Simulation summary

Within BEEF-vdW, trigonal Al<sub>6</sub>NP<sub>4</sub>As (P3m1, no. 156) is found to have a hole mass (harmonic mean over directions) of 0.356 m_e, a shear modulus (Hill average) of 31.40 GPa, a Young's modulus (Hill average) of 83.95 GPa, an elastic constant C11 of 118.8 GPa and an elastic constant C12 of 84.73 GPa.
Within DFT (PBEsol), tetragonal MnFe<sub>4</sub>Co<sub>2</sub>Pt (I4/mmm, no. 139) (on the lattice of MnFe4Co2Ni) is found to have a mean distance to the nearest neighbour of 2.428 Å and a mean distance from the Pt site to its 8 nearest neighbours of 2.428 Å.
tetragonal Tl<sub>2</sub>MnSnTe<sub>4</sub> (I-42m, no. 121) was studied in SOGGA, where its largest spin moment on one atom equals 4.189 μB.
Within DFT (PBEsol), tetragonal barium titanate (P4mm, no. 99) (+2.4% uniaxial strain along [110], other dimensions held) (remark: without LO-TO splitting) is found to have a highest zone-center phonon frequency of 511 cm⁻¹. In the lab, unstrained BaTiO3 (P4mm) shows a highest zone-centre phonon of 515 cm⁻¹ (single crystal, Raman).